DFT results

Zr$_{6}$PdSe$_{2}$ [P$\bar{6}$2m, no. 189], under 5 GPa pressure; r2SCAN meta-GGA; lattice parameter along the a axis: 7.435 Å; lattice parameter c: 3.649 Å; D$_{calc}$: 7.716 g/cc; average nearest-neighbour interatomic distance: 2.759 Å; smallest first-neighbour distance of palladium: 2.642 Å; d$_{max}$ from Pd to its first coordination shell: 2.642 Å
InAlPAs [Pmm2, no. 25]; MACE-MPA-0 (machine-learned potential); volume: 24.9 Å³/atom
VTaNbN$_{3}$ [P3m1, no. 156]; r2SCAN meta-GGA; DOS near E$_{F}$ (about ±0.2 eV): 0.589 states/eV per atom
Fe5Pt4Pd [Pmmm]; r2SCAN meta-GGA; DOS near E$_{F}$ (about ±0.2 eV): 0.578 states/eV per atom; spin polarization near the Fermi level: -54.61 %; largest atomic spin magnetic moment: 3.351 μ_B
bismuth trisulfide (Bi$_{2}$S$_{3}$) [P2$_{1}$/c, no. 14]; r²SCAN+D3(BJ); conduction-band effective mass: 0.21 m_e; vs measured: Bi2S3 (Pnma): electron mass 0.76 m_e (polycrystal, 3.4e+19 carriers per cm³, 295 K)
ZrTa7 [P4/mmm]; MACE-MPA-0 (machine-learned potential); shear modulus (VRH average): 26.77 GPa; Young's modulus (Voigt–Reuss–Hill average): 76.25 GPa; C$_{11}$: 215.6 GPa; C$_{12}$: 149.5 GPa; C$_{13}$: 150.9 GPa; C$_{33}$: 184.1 GPa
Ni2AuCuSn4 [P-3m1]; r2SCAN meta-GGA; lattice parameter along the a axis: 4.063 Å; lattice parameter c: 10.41 Å; D$_{calc}$: 9.514 g/cc; average nearest-neighbour interatomic distance: 2.586 Å
In$_{3}$Ga$_{2}$SbAs$_{4}$ [Cm, no. 8]; PBEsol+D3; enthalpy of formation: -0.21 eV atom⁻¹
magnesium titanium trioxide (MgTiO$_{3}$) [R32, no. 155], ordered R32 structure with 12% unlike-atom pairs; WC (remark: doubtful: it includes the strain energy of another functional's geometry); energy relative to the R$\bar{3}$ ordering with 25% unlike pairs: 186.4 meV/atom
magnesium germanium diphosphide (MgGeP$_{2}$) [I$\bar{4}$2d, no. 122], +3% equibiaxial strain in (001), other strain components zero; DFT (PBEsol); directionally averaged hole effective mass (harmonic mean): 0.244 m_e; optical transition energy (median): 3.860 eV; total energy per atom referenced to zero strain: 17.79 meV/atom; mean biaxial stress (tension positive): 4.153 GPa
K$_{3}$AlP$_{2}$ [C2/c, no. 15]; r2SCAN meta-GGA; volume: 37.3 Å³/atom; vs measured: K3AlP2 (P-1): volume 29.67 Å³/atom (diffraction)
C$_{5}$H$_{8}$O$_{3}$ [C2/c, no. 15]; r²SCAN+D4 (remark: doubtful); directionally averaged hole effective mass (harmonic mean): 2.972 m_e
Au$_{2}$In$_{3}$Sb$_{2}$ [Fmm2, no. 42]; DFT (PBEsol); lattice parameter along the a axis: 4.459 Å; unit-cell parameter b: 4.943 Å; lattice parameter c: 29.01 Å; D$_{calc}$: 10.20 g/cc; average nearest-neighbour interatomic distance: 2.926 Å; smallest first-neighbour distance of gold: 2.857 Å
Li$_{2}$HgSiSe$_{4}$ [Aem2, no. 39]; HSE06 hybrid DFT; enthalpy of formation: -0.83 eV atom⁻¹
NdAuIn$_{3}$ [I4mm, no. 107]; PBEsol+U; net spin moment: 0.21 μ_B/atom
rutile NiF2 [P42/mnm]; DFT (PBEsol); volume: 10.9 Å³/atom; vs measured: volume 11.11 Å³/atom (diffraction)